Calculated properties

Formula  Space group  System  Method  Remark  Volume [Å³/atom]  expt.
γ-TiCu  P4/nmm  -  optB88-vdW  -  14.3  volume = 14.22 Å³/atom (diffraction)
YMn2Ga2  I4/mmm  -  GGA-PBEsol  not the ground state  16.6  -
zinc-blende magnesium telluride  -  biaxially strained by +1.6% in the (001) plane  GGA-PBEsol  -  33.7  unstrained MgTe (P63mc): volume = 33.00 Å³/atom (diffraction)
Sc2LaAl9  R-3m  -  GGA-PBEsol  -  18.6  -